Simulation summary

According to PBE+U, monoclinic Mg2Mn3O5 in C2/m, #12 has a net spin moment of 0.00 Bohr magnetons per atom.
According to WC, cubic PdFe in Pm-3m, #221 (remark: not the ground state) has a net spin moment of 1.70 Bohr magnetons per atom. In experiments on Fe0.5Pd0.5 (alloy, Fm-3m), the saturation moment per atom is 1.604 μB.
According to DFT (PBE), α-MnS in Fm-3m (remark: not the ground state) has a net spin moment of 2.20 Bohr magnetons per atom.
According to PW91, Li2NiZrO4 in C2/m (-1.6% uniaxial strain along [010]) has a net spin moment of 0.25 Bohr magnetons per atom.